Computed values

| Crystal | Symmetry | Case | Theory | Remark | V/N [Å³ per atom] | experiment |
|---|---|---|---|---|---|---|
| Ga5Sb4As | R3m, no. 160 | - | SevenNet-l3i5 (machine-learned potential) | - | 28.1 | - |
| tantalum monophosphide | I41md, no. 109 | - | WC | - | 15.5 | - |
| germanium carbide | P63/mmc, no. 194 | - | rev-vdW-DF2 | - | 16.3 | - |
| alpha-cristobalite silicon(IV) oxide | - | - | LDA | - | 12.6 | volume 14.11 Å³/atom (10 K, diffraction) |
| CuSnO2 | P4mm, no. 99 | - | LDA | doubtful: it relaxed to a cell whose proportions differ from the given one's by over 8% | 13.6 | - |
| Zn2As2O7 | C2/m | -1% uniaxial strain along [010] | CHGNet 0.3.0 (machine-learned potential) | - | 12.4 | unstrained Zn2As2O7 (C2/c): volume 12.13 Å³/atom (240 K, diffraction) |
| NiS | P4/nmm | at 2 GPa | MACE-MPA-0 (machine-learned potential) | - | 15.2 | NiS (R3m) at ambient pressure: volume 14.02 Å³/atom (diffraction) |
| loellingite iron diarsenide | - | - | GGA-PBE | - | 15.3 | volume 15.23 Å³/atom (diffraction) |
| SrNi5 | P6/mmm, no. 191 | - | LDA | doubtful | 13.3 | - |
| rhombohedral lanthanum gallium oxide | - | [0001] axis strained uniaxially by +0.75% | r²SCAN+D4 | - | 11.7 | unstrained LaGaO3 (R-3c): volume 11.91 Å³/atom (diffraction) |
| CuIn | R-3m | - | r²SCAN | - | 17.8 | - |
| BiAlO3 | R3m, no. 160 | ε_biax = +1.5% in the (0001) plane | r²SCAN | - | 11.5 | - |
| Ir2PtPdSi4 | Pm | -2.4% biaxial strain in the (001) plane | GGA-PBEsol | - | 14.0 | - |
| tin(IV) oxide | Pbca, no. 61 | - | GGA-PBEsol | - | 12.7 | SnO2 (P42/mnm): volume 11.92 Å³/atom (diffraction) |
| TiNbCN | Cm, no. 8 | ε_biax = +0.75% in the (001) plane | GGA-PBEsol | - | 10.3 | - |
| L12 TaCo3 | Pm-3m | - | SCAN | - | 11.5 | volume 12.36 Å³/atom (diffraction) |
| Ga6NP5 | C222, no. 21 | ε_biax = +2.4% in the (001) plane | GGA-PBE | - | 19.6 | - |
| manganese monophosphide | Pnma, no. 62 | - | GGA-PBEsol | - | 11.1 | volume 12.34 Å³/atom (diffraction) |
| IrCoAl2 | Fm-3m | +2% uniaxial strain along [111] | GGA-PBEsol | - | 12.6 | - |
| bct Sn | I4/mmm | - | r²SCAN | doubtful: it relaxed to a cell whose proportions differ from the given one's by over 8% | 27.2 | volume 29.51 Å³/atom (diffraction) |
| zinc-blende TiC | F-43m | - | MS2 | - | 13.1 | TiC (Fm-3m): volume 10.13 Å³/atom (diffraction) |
| Cd6Se5Te | P3m1 | - | Stillinger-Weber (force field) | - | 28.7 | - |
| Sc2GaAlO6 | Cm | -0.75% uniaxial strain along [100] | GGA-PBEsol | - | 10.9 | - |
| MoFe2Al | I4/mmm, no. 139 | - | GGA-PBE | - | 12.6 | - |